Computed values

Q: What does r2SCANh give for CuAgB2H8 (space group P3m1, no. 156) (in the unit cell of NaAgB2H8)?
A: The theoretical energy band gap is 3.37 eV.

Q: What does MACE-MPA-0 (machine-learned potential) give for HfMoN2 (space group P-6) (+1% uniaxial strain along [0001])?
A: The average volume per atom is 12.0 Å^3/atom.

Task: estimate the MACE-MPA-0 (machine-learned potential) result for LaScO3 (space group P63/mmc, no. 194) (+1% strain applied along the [0001] axis).
Answer: average volume per atom 15.3 Å^3/atom
Experiment gives unstrained LaScO3 (Pnma) a volume of 13.31 Å³/atom (diffraction).

Q: What does GFN1-xTB (tight binding) give for rock-salt GaAs (space group Fm-3m)?
A: The compression modulus is 68 GPa.
Measurements on GaAs (phase not stated) find a bulk modulus of 76.9 GPa (77 K).